Calculations on MoO$_4$Zr (#141) with r2SCAN+U yield a bulk modulus of 271 GPa.
Calculations on Ge4Te3Se (R3m) with r2SCAN+rVV10 yield a bulk modulus of 38 GPa.
With r2SCAN+rVV10, we obtain for Li$_2$PdSb (#216) a bulk modulus of 76 GPa.
Calculations on As$_2$Ni$_2$O$_8$Sr (#148) with r2SCAN+U+rVV10 yield a bulk modulus of 83 GPa.
Calculations on Ag$_2$Ca$_3$Sn (#164) with r²SCAN yield a bulk modulus of 42 GPa.
With r2SCAN+rVV10, we obtain for BaI$_6$K$_4$ (#167) a bulk modulus of 12 GPa.
Calculations on Al$_3$GdPd$_2$ (#191) with r²SCAN yield a bulk modulus of 121 GPa.
Calculations on GaNiV (#194) with r²SCAN yield a bulk modulus of 157 GPa.
Calculations on P$_3$Pb$_4$ (#166) with r2SCAN+rVV10 yield a bulk modulus of 47 GPa.
Calculations on tetragonal P$_2$Zn$_3$ with r2SCAN+rVV10 yield a bulk modulus of 77 GPa.
Calculations on Bi$_2$Pd$_8$Sb (#12) with r²SCAN yield a bulk modulus of 129 GPa.
Calculations on Al$_2$S$_3$ (#167) with r2SCAN+rVV10 yield a bulk modulus of 108 GPa.
Calculations on CaPtSi (#14) with r²SCAN yield a bulk modulus of 65 GPa.
With r²SCAN, we obtain for CaRhSi3 (I4mm) a bulk modulus of 111 GPa.
With r²SCAN, we obtain for Ni2ZnGe2 (P-3m1) a bulk modulus of 138 GPa.
Calculations on C$_4$O$_2$Zr$_9$ (#165) with r²SCAN yield a bulk modulus of 181 GPa.
Calculations on NdNi2Si2 (I4/mmm) with r²SCAN yield a bulk modulus of 136 GPa.
Calculations on CoGe$_5$Mn$_2$ (#118) with r²SCAN yield a bulk modulus of 91 GPa.
With r²SCAN, we obtain for Ti2Ni-type Mg$_2$Pd a bulk modulus of 75 GPa.
Calculations on CuNi$_4$Zn$_3$ (#123) with r²SCAN yield a bulk modulus of 177 GPa.
With r2SCAN+rVV10, we obtain for HfLi$_4$Te$_4$ (#121) a bulk modulus of 20 GPa.
With r²SCAN, we obtain for Ti6O7 (P-1) a bulk modulus of 214 GPa.
With r²SCAN, we obtain for Pd$_4$Si$_4$Sr (#87) a bulk modulus of 118 GPa.
With r2SCAN+rVV10, we obtain for As$_2$K$_4$Zn (#166) a bulk modulus of 18 GPa.
With r²SCAN, we obtain for Ca3Mn2O7 (Cmc21) a bulk modulus of 168 GPa.
Calculations on GdPtSn (#189) with r²SCAN yield a bulk modulus of 116 GPa.
Calculations on Cu$_3$Sn (#194) with r²SCAN yield a bulk modulus of 124 GPa. As measured, Cu3Sn (Pmmn) has a bulk modulus of 113.8 GPa (ultrasonic pulse-echo).
Calculations on CoIn8(PF6)7F6 (P-1) with r²SCAN yield a bulk modulus of 16 GPa.
With r2SCAN+rVV10, we obtain for NZr$_6$ (#162) a bulk modulus of 114 GPa.
With r²SCAN, we obtain for GdMg2Sn (I4/mmm) a bulk modulus of 48 GPa.
With r²SCAN, we obtain for F$_{40}$GaMg$_8$Sb$_7$ (#1) a bulk modulus of 47 GPa.
Calculations on MnNi$_3$Sc$_2$ (#194) with r²SCAN yield a bulk modulus of 129 GPa.